Computed values

Within DFT-PBEsol, La2ScTiO6 in P4/mmm, tetragonal (at p = 6 GPa) (remark: doubtful) is found to have a maximum site-projected spin moment of 0.000 Bohr magnetons.
InGaSb2 in P3m1 was studied in r2SCAN+rVV10 (remark: doubtful), where its elastic modulus C44 equals 21.42 GPa, its Voigt-Reuss-Hill Poisson ratio ν_VRH equals 0.286, its Vickers hardness (empirical model) equals 3.709 GPa, its isotropic aggregate V_P equals 3.816 km/s, its shear sound speed (polycrystalline) equals 2.088 km/s and its θ_D from elastic constants equals 219.4 K.
Within DFT-PBEsol, MgCdSSe in Pmm2, orthorhombic (under biaxial strain of -3% in the (001) plane) is found to have a lowest optical phonon frequency at Γ (imaginary shown as negative) of 56.24 cm-1 and a one-third of the trace of the high-frequency dielectric tensor of 5.532.
Within MACE-MPA-0 (machine-learned potential), Ta5N6 in P63/mcm, hexagonal is found to have a V/N of 11.2 A^3/atom. Measurements on it find a volume of 10.92 Å³/atom (diffraction).
NbVO5 in Cm, monoclinic (under biaxial strain of -3.6% in the (001) plane) was studied in DFT-r2SCAN, where its first-shell O bond distance (max.) equals 2.157 Å and its lattice strain perpendicular to the (001) planes equals 5.920 %.
ScBi2FeO6 in R3 was studied in DFT-PBEsol, where its E_form equals -1.85 eV atom⁻¹.
Within MS2, Al3NPSb in Cm (+1.5% uniaxial strain along [100]) is found to have an electronic density of states near the Fermi level (within about 0.2 eV) of 0.149 states/eV per atom.
Within MACE-MPA-0 (machine-learned potential), TiNiSi4 in P4/mmm is found to have a bulk modulus B of 135 GPa.
Within DFT-PBEsol, GaAl2N3 in C222, orthorhombic is found to have a harmonic mean of the directional hole effective masses of 0.613 m_0.
Ga3Sb2PAs4 in R3m, rhombohedral (same cell size and shape as Ga3Al2PAs4) was studied in DFT-PBE, where its average distance from each atom to its closest neighbor equals 2.471 Å and its mean distance between the antimony site and the 4 closest atoms equals 2.738 Å.
IrCu3Al8 in C222, orthorhombic (+3% biaxial strain parallel to (001), zero out-of-plane strain) was studied in SCAN, where its electronic density of states near the Fermi level (within about 0.4 eV) equals 0.393 states/eV per atom.
Within TPSS, CsNiCl3 in P63/mmc, hexagonal (+2.4% [0001] uniaxial strain) is found to have a maximum site-projected spin moment of 1.518 Bohr magnetons. Experimentally, unstrained CsNiCl3 (hexagonal, P63/mmc) has an ordered moment of 1 μB (for Ni, 1.6 K).
Within SevenNet-l3i5 (machine-learned potential), bcc Ru is found to have an energy relative to the face-centred cubic (fcc) structure of 68.43 meV atom⁻¹.
Y3LuO6 in R3, rhombohedral was studied in rSCAN, where its calculated direct gap E_g,dir equals 5.008 eV.
Within DFT-PBEsol, NiPtAg6Cu8 in Pm, monoclinic (+2.4% biaxial strain parallel to (010), zero out-of-plane strain) (remark: doubtful) is found to have a strain energy E_s of 15.22 meV atom⁻¹.
Within DFT (LDA), Y2C3 in I-43d (-1.5% uniaxial strain along [111]) is found to have a calculated band gap E_g of 0.00 eV. When unstrained Y2C3 (I-43d) is measured, the band gap is 0 eV (a metal, no gap).
Within DFT-PBEsol, NaCl in Fm-3m, cubic (same cell size and shape as NaBr) is found to have an average distance from each atom to its closest neighbor of 2.965 Å and a mean distance between the chlorine site and the 6 closest atoms of 2.965 Å.
Pb3C2Ge in Pm, monoclinic was studied in DFT-PBE, where its V/N equals 23.5 A^3/atom.
BiFe2AlO6 in R3, rhombohedral was studied in MACE-MPA-0 (machine-learned potential), where its V/N equals 11.5 A^3/atom.
Within PET-OMat-S+D3(BJ) (machine-learned potential), Ba2ZrSnO6 in P4/mmm (+0.5% biaxial strain in the (001) plane) is found to have a V/N of 14.8 A^3/atom.
KAg2Cl3 in Immm, orthorhombic was studied in DFT-PBE, where its calculated direct gap E_g,dir equals 1.675 eV.
Within PBE0, PbTi2SnO6 in P4/mmm is found to have a calculated band gap E_g of 2.76 eV.
Within PBE+D3(BJ), Ta2Mo2O11 in R-3m, rhombohedral (+0.75% [11-20] uniaxial strain) is found to have an average transverse strain of -0.332 %.
Within DFT-PBE, Sr2HfTiO6 in P4/mmm, tetragonal (under biaxial strain of -2.4% in the (001) plane) is found to have a strain energy E_s of 19.32 meV atom⁻¹ and a mean in-plane stress σ_∥ (positive = tensile) of -10.25 GPa.